Bi2FeO5 (#1)
functional: r2SCAN+U+rVV10
volume per atom: 13.3 Å3/atom

PtGa2SiS6 (#81)
functional: r2SCAN+rVV10
volume per atom: 21.3 Å3/atom

ZrTi2C3 (#164)
functional: r²SCAN
volume per atom: 11.1 Å3/atom

VSb3S6 (#11)
functional: r2SCAN+rVV10
volume per atom: 23.0 Å3/atom

TiWN2 (P-6m2)
functional: r²SCAN
volume per atom: 9.9 Å3/atom

IrTaO5 (#2)
functional: r2SCAN+rVV10
volume per atom: 11.2 Å3/atom

Ti3Ta2NbMn6Ge5Si (Amm2)
functional: r²SCAN
volume per atom: 15.1 Å3/atom

Cu2FeAlO5 (Cmcm)
functional: r2SCAN+U
volume per atom: 10.4 Å3/atom

Y2Ga11O4 (#166)
functional: r²SCAN
volume per atom: 17.5 Å3/atom

CoTi2WN5 (#1)
functional: r²SCAN
volume per atom: 10.6 Å3/atom

Li2Fe3O5 (#63)
functional: r2SCAN+U
volume per atom: 9.3 Å3/atom

Mn2FeOs (P4/mmm)
functional: r²SCAN
volume per atom: 13.2 Å3/atom

BeSb2 (#141)
functional: r2SCAN+rVV10
volume per atom: 25.8 Å3/atom

Sr2Ge2Si (Immm)
functional: r²SCAN
volume per atom: 28.4 Å3/atom

InOF (Fddd)
functional: r²SCAN
volume per atom: 12.6 Å3/atom
measured: volume 12.48 Å³/atom (diffraction)

Fe7Rh4Ga (#164)
functional: r²SCAN
volume per atom: 12.8 Å3/atom

Hf5Ti2B2 (#36)
functional: r²SCAN
volume per atom: 17.0 Å3/atom

Y2CoVN4 (P21)
functional: r²SCAN
volume per atom: 11.5 Å3/atom

Sb2SiS6 (Pnn2)
functional: r2SCAN+rVV10
volume per atom: 27.3 Å3/atom

ordered GaSb0.5As1.5 (#156)
functional: r2SCAN+rVV10
volume per atom: 23.5 Å3/atom

AuRuF7 (P-1)
functional: r2SCAN+rVV10
volume per atom: 13.1 Å3/atom

Rh(CO2)(CO3) (#155)
functional: r2SCAN+rVV10
volume per atom: 13.7 Å3/atom

FeIn2Se3S (P41)
functional: HSE06+D3
volume per atom: 23.2 Å3/atom

CrGe4 (P-3m1)
functional: r²SCAN
volume per atom: 20.9 Å3/atom